- B1 Fe1 (space group Cmcm), (001) biaxial strain, ε = -1.2%: HSE06 (remark: doubtful) volume 8.4 Å³/atom; vs experiment: unstrained B1 Fe1 (Pnma): volume 8.23 Å³/atom (300 K, diffraction)
- Br1 Cl5 Sr3 (space group Amm2): LDA mean electron mass 0.43 m_e
- Ba2ScAgO4 (space group P4/mmm): MACE-MPA-0 (machine-learned potential) energy of formation -2.58 eV/atom
- Ga4AlBAs6 (space group P3m1), on the lattice of Ga4AlBP6: HSE06 calculated smallest direct gap 0.979 eV
- O8 Sc1 V2 Y1 (space group I-4): PBEsol bulk modulus 162 GPa
- Ge1 Si7 Ta2 W2 (space group I4mm): HSE06 calculated band gap 0.00 eV
- Au4Si (space group I-42m), -1.5% uniaxial strain along [110]: HSE06 lowest optical phonon at the zone centre (negative if imaginary) 29.57 cm⁻¹
- Cu2 Ga1 In1 Se4 (space group I-4): HSE06 (remark: doubtful: it includes the strain energy of another functional's geometry) energy of formation -0.61 eV/atom
- Hg2CdZnTe4 (space group I-4): PET-OMAD-S (machine-learned potential) volume 32.7 Å³/atom
- Ge1 Zn1 (space group Cm): PBEsol (remark: doubtful) mean Fermi velocity 6.539 10⁵ m/s
- Al1 Ir1 Mo3 Nb3 (space group R3): r²SCAN (remark: doubtful) resistivity from phonons at 300 K (in the basal plane) 251.9 μΩ cm, resistivity from phonons at 300 K (along c) 229.3 μΩ cm, electron-phonon coupling constant λ 1.893, electrons' mean free path at 300 K 0.724 nm
- α-GeTe, at a pressure of 2 GPa: TPSS volume 25.5 Å³/atom; vs experiment: GeTe (Fm-3m) at ambient pressure: volume 26.81 Å³/atom (diffraction)
- Cu1 O1 S1 Sc1 (space group P4/nmm), at a pressure of 5 GPa: DD-RSH-CAM calculated smallest direct gap 3.360 eV
- Mg1 O2 Rb2 (space group Ibam): r²SCAN energy of formation -1.83 eV/atom
- IrAgCuAl (space group F-43m): r²SCAN density 11.61 g/cm³, mean distance to the nearest neighbour 2.628 Å, lattice constant a 6.068 Å, mean distance from the Ag site to its 8 nearest neighbours 2.628 Å
- Mg6 Se1 Te5 (space group R3), (10-10) biaxial strain, ε = +1%: PBEsol lowest optical phonon at the zone centre (negative if imaginary) 38.63 cm⁻¹
- CdAl2GeN4 (space group I-42m): N12 hole mass (harmonic mean over directions) 2.162 m_e, shear modulus (Hill average) 97.19 GPa, Young's modulus (Hill average) 248.3 GPa, elastic constant C11 277.5 GPa, elastic constant C12 140.4 GPa
- Au1 Ni2 Y3 (space group P4/mmm): HSE06 volume 20.6 Å³/atom
- F6 Mn1 Ti1 (space group P-1): HSE06 (remark: doubtful: it includes the strain energy of another functional's geometry) energy of formation -3.38 eV/atom
- Fe1 Ga1 Mn1 Pd1 (space group F-43m): PBEsol energy of formation -0.17 eV/atom
- LaTaO4 (space group Cmc21), +3% biaxial strain in the (100) plane, other dimensions held: PET-MAD-S 1.6 (machine-learned potential) energy relative to the unstrained cell 19.13 meV/atom, mean in-plane stress, positive in tension 7.002 GPa
- PbHg2ZnSe4 (space group Pm): B1WC calculated smallest direct gap 1.576 eV
- Ag1 Al1 C1 Cl4 O1 (space group P-1): HSE06+D3(BJ) (remark: doubtful) mean electron mass 2.14 m_e
- As1 B5 N2 P2 (space group R3m): PBEsol (remark: without LO-TO splitting) top optical phonon 995 cm-1